Calculated properties

At the GGA-PBE level, SrTiO3 [R3m] shows a cell volume per atom of 12 Å3/atom. When SrTiO3 (Pm-3m) is measured, the volume is 11.91 Å³/atom (diffraction).